[PBEsol] TiSi6C7 (R3m), +0.75% uniaxial strain along [0001]: me* = 1.15 m_0
[PBEsol] LaFeGe (P-62m): formation energy per atom = -0.3 eV per atom
[HSE06@PBE] wurtzite GaP: calculated band gap = 2.0 eV [measured: GaP (P63mc): band gap = 2.19 eV (nanostructure, film, 10 K, photoluminescence excitation)]
[PET-OMAD-S (machine-learned potential)] CsKAgSbCl6 (F-43m): formation energy per atom = -1.3 eV per atom
[r2SCAN] Na6S5O (P31m), (0001) in-plane biaxial strain of -1.5%: static k value = 7
[PBEsol] SbGaAs2 (R3m): volume = 28 A^3/atom
[LDA] Sn2SSe (P4/mmm), on the lattice of Cd2SSe: average distance from each atom to its closest neighbor = 2.734 Å, mean distance d_avg of the 6 nearest atoms from the Sn site = 2.736 Å
[PBE] SrMnO3 (I4/mcm): volume = 11 A^3/atom [measured: SrMnO3 (P63/mmc): volume = 11.64 Å³/atom (diffraction)]
[r2SCAN] MnRu2Ge (Fm-3m) (remark: not the ground state): DOS within ~0.2 eV of EF = 0.604 states/eV per atom, mean carrier speed at the Fermi energy = 3.390 10⁵ m/s, spin polarisation near the Fermi level = 89.58 %, largest local magnetic moment (spin contribution) = 3.264 μB [measured: ordered moment = 3.8 μB (for Mn, neutron diffraction)]
[PBEsol] BaNiF4 (Cmc2_1), under uniaxial strain of +1.5% in the [100] direction (remark: doubtful): me* = 1.66 m_0
[MACE-MPA-0 (machine-learned potential)] In3GaAs3Bi (Amm2): G_Hill = 14.53 GPa, Young's modulus (Voigt–Reuss–Hill average) = 39.06 GPa, VRH Poisson's ratio = 0.344, polycrystalline P-wave velocity = 3.276 km/s, polycrystalline transverse sound velocity = 1.597 km/s, θD from the mean sound velocity = 170.3 K
[SevenNet-0 (machine-learned potential)] CsAuC2N2 (R-3): volume = 31 A^3/atom
[PBEsol] Cr2SbTe (P-6m2), -2.4% biaxial strain in the (0001) plane: volume = 20 A^3/atom
[HSE06@PBE] PbHgS2 (R3m), pressurized to 4.5 GPa: calculated band gap = 0.8 eV
[PET-OMat-S+D3(BJ) (machine-learned potential)] BiSbTe3 (R3m): formation energy per atom = -0.2 eV per atom
[revTPSS] Ta2NbCo9 (P-3m1), at 10 GPa: calculated band gap = 0.0 eV
[PBEsol+SOC] Al2Ru (Fm-3m), in the unit cell of Al2Cu: DOS within ~0.2 eV of EF = 0.380 states/eV per atom, mean carrier speed at the Fermi energy = 8.091 10⁵ m/s
[PBE] ordered Sn0.5Si0.5O2 (I-4): formation energy per atom = -1.9 eV per atom
[PBE] Mo3MnN4 (P2/m): mean distance d_avg of the 6 nearest atoms from the Mn site = 2.097 Å
[MACE-MPA-0 (machine-learned potential)] LiCrNbO4 (Imma) (remark: doubtful: it relaxed to a cell whose proportions differ from the given one's by over 8%): bulk modulus = 114 GPa
[PBEsol] ordered In0.625Ga0.375Te (C2): volume = 30 A^3/atom
[HSE06@PBE] Cd4SnSiO8 (F-43m): calculated band gap = 2.1 eV
[PBEsol+D3(BJ)] Na2S (Fm-3m) (remark: without LO-TO splitting): highest phonon wavenumber at q = 0 (without LO–TO splitting) = 229 cm^-1
[CHGNet 0.3.0 (machine-learned potential)] cubic BaZrO3: volume = 15 A^3/atom [measured: volume = 14.73 Å³/atom (diffraction)]